Crystal; Space group; Case; Theory; Remark; Highest zone-center phonon frequency [cm⁻¹]; observed
CsRbTe2; #26; -; HSE06 hybrid DFT; without LO-TO splitting; 177; -
MoS2Se6Ti2W; #25; under biaxial strain of +2% in the (010) plane, other dimensions fixed; r²SCAN+D3(BJ); without LO-TO splitting; 380; -
Ag2Br4Zn; #82; -; SevenNet-0 (machine-learned potential); without LO-TO splitting; 190; -
AlNiRuTi; #216; -; r2SCAN meta-GGA; without LO-TO splitting; 328; -
TiF; R-3m; +2% biaxial strain in the (0001) plane; r²SCAN+D3(BJ); without LO-TO splitting; 527; -
Be2Cd2Te5Zn; #160; -; HSE06 hybrid DFT; without LO-TO splitting; 484; -
Pb2S4SnZn; #25; -; DFT (PBEsol); without LO-TO splitting; 248; -
SiCl4; I-43m; -; r²SCAN+D3(BJ); without LO-TO splitting; 590; -
Cs2PbBrI3; Immm; +0.8% biaxial strain in the (001) plane; DFT (PBEsol); without LO-TO splitting; 99; -
FeSi-type CrSi; -; -; DFT (PBEsol); without LO-TO splitting; 489; -
CdHgS6Zn4; #156; -; r2SCAN meta-GGA; without LO-TO splitting; 337; -
PtS2Se2Sn; #12; uniaxial [001] strain of +1.6%; rVV10; without LO-TO splitting; 293; -
H3Nb2S6Ta; #8; cell parameters taken from TaNb2Se6H3; HSE06+D3(BJ); without LO-TO splitting; 1405; -
Al6As2N3P; #157; -; PET-OMAD-S (machine-learned potential); without LO-TO splitting; 615; -
B1 CaO; -; +2% (110) biaxial strain; rigid-ion Morse (force field); without LO-TO splitting; 391; unstrained CaO (Fm-3m): highest zone-centre phonon 311 cm⁻¹
Mg3O8Si2Zn; #8; uniaxial [001] strain of +3%; rigid-ion Morse (force field); without LO-TO splitting; 871; -